Computed values

Calculations on In₃Ga₅P₂As₆ (space group No. 160) with HSE06 yield a mean atomic volume of 24.3 Å3/atom. With HSE06, we obtain for VRhGa (space group No. 107) a calculated VBM–CBM gap of 0.00 eV. With PBEsol, we obtain for Sr₃OS₂ (space group No. 164) a calculated direct gap E_g,dir of 2.683 eV. Calculations on Co₄AlSi₃ (space group No. 229) with PET-OMat-S (machine-learned potential) yield an incompressibility of 190 GPa. Calculations on ScAl5N6 (space group P-4m2) with PBEsol yield a mean atomic volume of 11.1 Å3/atom. With r2SCAN, we obtain for α-elemental tin a mean atomic volume of 35.4 Å3/atom. Experiment gives Sn (Fd-3m) a volume of 34.19 Å³/atom (diffraction). Calculations on In₅GaAl₂O₁₂ (space group No. 1) (+3% isotropic strain within the (100) plane) with PBEsol yield an energy relative to the unstrained structure of 14.54 meV atom⁻¹ and an avg. in-plane stress (+ = tension) of 6.424 GPa. With rVV10, we obtain for Zr₂SnS₂Se₄ (space group No. 156) an incompressibility of 36 GPa.